Computed values

| Formula | Space group | System | Functional | Remark | Result | experiment |
|---|---|---|---|---|---|---|
| Hf1 Nb1 Ni1 | Ima2, No. 46 | - | PBEsol | - | compression modulus 175 GPa | - |
| Cd5 Se1 Te4 | R3m, No. 160 | under biaxial strain of -2% in the (0001) plane | r²SCAN0 | - | mean atomic volume 32.7 A^3/atom | - |
| N4 Sc3 Ti1 | Cmmm, No. 65 | - | PBEsol+DMFT | - | computed VBM–CBM gap 0.00 eV | - |
| Ge2 Pt1 | Pnnm, No. 58 | - | r2SCAN | - | unit-cell edge length a 5.768 Å; unit cell dimension b 6.231 Å; c 2.954 Å; density 10.65 g/cm^3; average nearest-neighbor distance ⟨d_NN⟩ 2.505 Å | a = 5.779, b = 6.197, c = 2.914 Å (diffraction, on the paper's own axes) |
| BeAg2SiS4 | I-4 | - | WC | doubtful: it includes the strain energy of another functional's geometry | E_form -0.57 eV atom⁻¹ | - |
| Ca4Au4As3P | Fmm2 | - | HSE06 | - | mean atomic volume 22.5 A^3/atom | - |
| Mg1 Y4 Zn1 | P4/mmm, No. 123 | - | SevenNet-0 (machine-learned potential) | - | lowest zone-centre optic mode frequency (negative when imaginary) 40.07 1/cm | - |
| Ag1 K3 O2 Rb2 Te1 | Pmm2, No. 25 | - | PBEsol | without LO-TO splitting | ω_max(Γ) 538 1/cm | - |